Crystal  Space group  Case  Theory  Remark  Computed direct band gap [eV]  lab value
GeAs₂Te₄  R-3m  +2.4% biaxial strain parallel to (0001)  GW (G0W0@r2SCAN)  doubtful  0.381  -
ZrPtGe  F-43m  at p = 6 GPa  LDA (VWN)+SOC  -  1.800  -
lithium aluminum selenide (LiAlSe₂)  R-3m  -  LC-ωPBE  -  7.693  LiAlSe2 (Pna21): band gap 3.6 eV (powder, optical band gap)
BaMgPH  P6₃mc  -3% equibiaxial strain in (0001), other strain components zero  DD-RSH-CAM  -  2.603  -
half-Heusler VFeSb  -  at p = 2.5 GPa  r²SCAN  -  1.253  -
N  P63/mmc  +3% uniaxial strain along [11-20]  DD-PBE0  -  14.58  N2 (Pa-3): optical gap 8.5 eV (film, 6 K, VUV absorption)
Pb₃Zn₂S₂Se₃  R3m  in the Pb₃Sn₂S₂Se₃ lattice  r²SCAN  -  0.769  -
ordered Ge₀.₅Si₀.₅O₂  Cmmm  -0.8% biaxial strain parallel to (010)  WC  -  3.078  -
double perovskite strontium aluminum tantalate  Fm-3m  at p = 2.5 GPa  GLLB-SC  -  6.314  -
NiAs-type magnesium telluride  -  -  r2SCAN0  -  3.840  MgTe (F-43m): band gap 3.5 eV (quoted in the Experimental column of Table 1)
SrCdO₂  P3₁21  -  HSE06  -  2.859  -
ordered Sc₀.₅Al₀.₅N  Pmn2₁  -  HSE06  -  3.820  -